In the lab, unstrained Be2Cr (MgZn2 type (C14), P63/mmc) shows a = 4.26, c = 6.988 Å. In the lab, unstrained Be2Cr (P63/mmc) shows a density of 4.34 g/cm³ (X-ray density).
Task: estimate the PBE result for C14 Laves phase Be<sub>2</sub>Cr ((10-10) biaxial strain, ε = -1.6%) (remark: doubtful).
Answer: lattice constant c 6.796 Å, density 4.497 g/cm³, mean distance to the nearest neighbour 2.179 Å, shortest distance from Cr to its first shell of neighbours 2.432 Å, longest distance from Cr to its first shell of neighbours 2.612 Å and strain normal to the (10-10) plane 0.657 %

Task: estimate the r2SCAN result for BTiN2Cl [I-4m2].
Answer: hole mass (harmonic mean over directions) 0.839 m_e

Q: What does PBEsol give for Bi2FeNiO6 [R3] (+0.75% uniaxial strain along [0001])?
A: The mean transverse strain is -0.177 %.

Q: What does PBEsol give for TiMnSi2 [P21] (+0.5% uniaxial strain along [001])?
A: The volume is 12.9 Å³/atom.

When HgGa2S4 (I-4) is measured, the volume is 22.21 Å³/atom (diffraction).
Q: What does r2SCAN give for HgGa2S4 [Aem2]?
A: The volume is 22.8 Å³/atom.

Q: What does PBE+U give for CsGdMo<sub>2</sub>O<sub>8</sub> [Pccm]?
A: The energy of formation is -2.60 eV/atom.

Task: estimate the Tersoff (force field) result for Ge<sub>4</sub>Si [C2/m] ((100) biaxial strain, ε = -0.8%).
Answer: energy relative to the unstrained cell 1.598 meV/atom and mean in-plane stress, positive in tension -1.475 GPa

Q: What does PBEsol give for Pt<sub>3</sub>Ni<sub>3</sub>Sn<sub>2</sub> [P-4m2] (under uniaxial strain of -1.6% in the [110] direction)?
A: The volume is 14.3 Å³/atom.

Task: estimate the MACE-MPA-0 (machine-learned potential) result for MgZn<sub>3</sub>Se<sub>2</sub>Te<sub>2</sub> [Pm].
Answer: volume 27.6 Å³/atom

Q: What does PBE+U give for Cs<sub>3</sub>NaFe<sub>2</sub>F<sub>8</sub> [C2]?
A: The volume is 19.2 Å³/atom.

Q: What does LDA give for Sn<sub>5</sub>GeSi<sub>4</sub> [Imm2] (under biaxial strain of -3% in the (001) plane, other dimensions fixed) (remark: doubtful: the gap is so narrow that the bands may be crossed or inverted)?
A: The calculated smallest direct gap is 0.685 eV.

Task: estimate the PBE result for NbV<sub>2</sub>MoS<sub>6</sub> [R3] ((0001) biaxial strain, ε = +0.5%).
Answer: density of states within about 0.2 eV of the Fermi level 0.616 states/eV per atom, spin polarisation near the Fermi level 18.41 % and largest spin moment on one atom 0.796 μB

In experiments on FeSe (P4/nmm) at ambient pressure, the volume is 19.66 Å³/atom (295 K, diffraction).
Q: What does PBEsol give for FeSe [Fm-3m] (at 3 GPa)?
A: The volume is 15.3 Å³/atom.

Task: estimate the rev-vdW-DF2 result for Al3P5N8 [Pmm2].
Answer: volume 12.0 Å³/atom

Task: estimate the PBEsol result for marcasite-type RuSb<sub>2</sub> [Pnnm] (under biaxial strain of +1.5% in the (100) plane, other dimensions fixed).
Answer: mean distance to the nearest neighbour 2.646 Å, shortest distance from Ru to its first shell of neighbours 2.646 Å and longest distance from Ru to its first shell of neighbours 2.665 Å

Q: What does rev-vdW-DF2 give for MnOF [Pnma] (under biaxial strain of -1.5% in the (100) plane, other dimensions fixed)?
A: The density of states within about 0.4 eV of the Fermi level is 0.216 states/eV per atom, the spin polarisation near the Fermi level is 97.69 %, the largest spin moment on one atom is 3.697 μB, the energy relative to the unstrained cell is 5.560 meV/atom and the mean in-plane stress, positive in tension is -4.693 GPa.

Q: What does PBE+U give for Ca4Cr6O13 [I-43m]?
A: The net moment is 0.78 μB/atom.

Experiment gives unstrained GaSb (zinc blende, F-43m) a highest zone-centre phonon of 225.6 cm⁻¹ (Raman scattering).
Q: What does PET-MAD-S 1.6 (machine-learned potential) give for wurtzite GaSb [P6<sub>3</sub>mc] (shear strain of +2.25% between the [1-100] and [11-20] directions) (remark: without LO-TO splitting)?
A: The top optical phonon is 222 cm-1.

Q: What does MACE-MPA-0 (machine-learned potential) give for Fe<sub>2</sub>Pt<sub>3</sub>Mn<sub>3</sub> [P4mm]?
A: The shear modulus (Hill average) is 78.06 GPa, the Young's modulus (Hill average) is 189.4 GPa, the elastic constant C11 is 189.5 GPa, the elastic constant C12 is 81.83 GPa, the elastic constant C13 is 77.75 GPa and the elastic constant C33 is 146.8 GPa.

Task: estimate the PBEsol+D3 result for MgZnSe<sub>2</sub> [P3m1] (under uniaxial strain of +1.5% in the [0001] direction).
Answer: energy relative to the unstrained cell 1.274 meV/atom and uniaxial stress, positive in tension 1.130 GPa

Q: What does PBEsol give for SiSb [P-6m2]?
A: The density of states within about 0.2 eV of the Fermi level is 0.556 states/eV per atom.

Task: estimate the MACE-MPA-0 (machine-learned potential) result for LiAgS<sub>2</sub> [Pnnm].
Answer: energy of formation -0.34 eV/atom

Q: What does LDA give for Ge<sub>2</sub>Ga<sub>2</sub>Te<sub>5</sub> [P-3m1]?
A: The volume is 25.8 Å³/atom.

Task: estimate the PBEsol result for HfNbNi<sub>2</sub> [P4/mmm] (P = 3 GPa) (remark: without LO-TO splitting).
Answer: top optical phonon 205 cm-1

Q: What does PBE give for AlNbO<sub>4</sub> [I-4m2] (remark: doubtful)?
A: The mean electron mass is 0.55 m_e.

Q: What does EAM (force field) give for Ta<sub>7</sub>W [Im-3m]?
A: The lowest optical phonon at the zone centre (negative if imaginary) is 77.14 cm⁻¹.

Task: estimate the MACE-MPA-0 (machine-learned potential) result for Sc<sub>3</sub>AlO<sub>6</sub> [Cm].
Answer: volume 11.5 Å³/atom

Q: What does PBE give for half-Heusler TiRuSb [F-43m]?
A: The density of states within about 0.2 eV of the Fermi level is 1.446 states/eV per atom and the mean Fermi velocity is 2.318 10⁵ m/s.

Q: What does LDA (VWN) give for Hf3S4Se2 [P-3m1] (P-3m1 order with 33% unlike pairs) (remark: doubtful: it includes the strain energy of another functional's geometry)?
A: The energy relative to the P-3m1 order with 17% unlike pairs is -3.701 meV/atom.

Q: What does rev-vdW-DF2 give for PbZnS<sub>2</sub> [R-3m] ((0001) biaxial strain, ε = -3%)?
A: The mean electron mass is 0.18 m_e.

Q: What does MACE-MPA-0 (machine-learned potential) give for CrMnV<sub>2</sub>O<sub>8</sub> [C2/m] (remark: without LO-TO splitting)?
A: The top optical phonon is 873 cm-1.

Q: What does PBE give for Ag8Cu7Al [P3m1] (-0.75% uniaxial strain along [11-20])?
A: The energy relative to the unstrained cell is 0.243 meV/atom and the uniaxial stress, positive in tension is -0.621 GPa.